Simulation summary

- BaB2O2F4 (C2): HSE06 hybrid DFT volume per atom 13 A^3/atom
- ThNH (Pnma): r2SCANh volume per atom 15 A^3/atom
- VRe3 (Pm-3n): r2SCAN meta-GGA volume per atom 14 A^3/atom
- Be$_4$Al$_5$Mo$_3$O$_{16}$ (Pm): r2SCAN meta-GGA volume per atom 9 A^3/atom
- LiTaMoO$_6$ (P2$_1$2$_1$2): r2SCAN+rVV10 volume per atom 11 A^3/atom
- Li$_2$MnTe$_2$ (P$\bar{3}$m1): r2SCAN+rVV10 volume per atom 23 A^3/atom
- Sr$_2$BN$_2$(N$_3$) (P4/mmm): r2SCAN meta-GGA volume per atom 16 A^3/atom
- Ni$_5$Fe$_4$S$_8$ (F$\bar{4}$3m): r2SCAN meta-GGA volume per atom 16 A^3/atom
- rosiaite-type CaSb$_2$O$_6$: HSE06 hybrid DFT volume per atom 13 A^3/atom [experiment: volume = 13.27 Å³/atom (294 K, diffraction)]
- Sc$_2$BC$_2$ (I4/mmm): r2SCAN meta-GGA volume per atom 12 A^3/atom
- V3SeBr7 (Cm): r2SCAN+U+rVV10 volume per atom 26 A^3/atom
- AcIrS (P2$_1$3): r2SCAN meta-GGA volume per atom 22 A^3/atom
- orthorhombic perovskite CsSrCl$_3$: r2SCAN+rVV10 volume per atom 35 A^3/atom
- RbNaPbSe$_2$ (I$\bar{4}$m2): r2SCAN+rVV10 volume per atom 33 A^3/atom
- YbMgSi (Pnma): GGA-PBE volume per atom 22 A^3/atom
- NiO (Fm$\bar{3}$m): r2SCANh volume per atom 9 A^3/atom [experiment: volume = 9.11 Å³/atom (diffraction)]
- Cs$_2$RbAgF$_4$ (I4/mmm): r2SCAN meta-GGA volume per atom 23 A^3/atom
- Li2CaSiO4 (I-42m): r2SCAN+U volume per atom 10 A^3/atom [experiment: volume = 10.33 Å³/atom (diffraction)]
- BaTiO$_3$ (Amm2): r2SCANh volume per atom 13 A^3/atom [experiment: volume = 12.87 Å³/atom (diffraction)]
- alpha-P$_4$S$_4$: r2SCAN+D4 volume per atom 23 A^3/atom [experiment: volume = 23.57 Å³/atom (diffraction)]
- B19′ ZrCu martensite: r2SCAN meta-GGA volume per atom 17 A^3/atom
- Li$_3$Sc$_3$Te$_2$O$_{12}$ (P1): r2SCAN+rVV10 volume per atom 11 A^3/atom
- WNiP (P$\bar{6}$2m): r2SCAN meta-GGA volume per atom 12 A^3/atom
- Rh2SiTe2 (C2/m): r2SCAN+rVV10 volume per atom 20 A^3/atom